## moganite (SiO2) (C2/c)
HSE results
calculated smallest valence-to-conduction band gap at the same k-point: 7.861 eV
observed: SiO2 (P42/mnm): optical gap 8.75 eV (single crystal, 290 K, optical absorption threshold)

## BiSb3P4Te4 (P1, no. 1)
rVV10 results
remark: doubtful: the gap is so narrow that the bands may be crossed or inverted
calculated smallest valence-to-conduction band gap at the same k-point: 0.319 eV

## K2Te (dipotassium telluride) (P4/nmm, no. 129)
PBEsol+D3 results
calculated smallest valence-to-conduction band gap at the same k-point: 1.849 eV

## PbSnTe2 (R3m), +2.4% uniaxial strain along [1-100], other dimensions held
TASK results
calculated smallest valence-to-conduction band gap at the same k-point: 1.652 eV

## BeCdSe2 (Cm, no. 8), under biaxial strain of -0.75% in the (010) plane
HSE results
calculated smallest valence-to-conduction band gap at the same k-point: 2.567 eV

## Sc2ZnSnO6 (R3, no. 146), uniaxial strain ε = +2% along [0001]
LDA results
calculated smallest valence-to-conduction band gap at the same k-point: 3.028 eV

## KBaSb (F-43m, no. 216)
TASK results
calculated smallest valence-to-conduction band gap at the same k-point: 2.581 eV

## BiGaF6 (R-3, no. 148), under biaxial strain of -1% in the (11-20) plane
HSE results
calculated smallest valence-to-conduction band gap at the same k-point: 6.624 eV
ΔE vs. the undeformed cell: 0.642 meV per atom
mean in-plane stress σ∥ (positive = tensile): -0.580 GPa

## ordered In0.4Al0.6As0.6P0.4 (R3m, no. 160), at 1.5 gigapascals
HSE results
calculated smallest valence-to-conduction band gap at the same k-point: 2.318 eV

## Cu2CdSnSSe3 (Cm, no. 8), uniaxial strain ε = +2% along [010]
HISS results
calculated smallest valence-to-conduction band gap at the same k-point: 1.293 eV
ΔE vs. the undeformed cell: 2.145 meV per atom
uniaxial tensile stress (negative in compression): 1.462 GPa

## Rb2YBiTe4 (P2/m)
GW (G0W0 from r²SCAN) results
calculated smallest valence-to-conduction band gap at the same k-point: 2.515 eV

## BaPdO3 (P6_3mc, no. 186), uniaxial [11-20] strain of +2.4%, laterally clamped
HSE results
calculated smallest valence-to-conduction band gap at the same k-point: 3.535 eV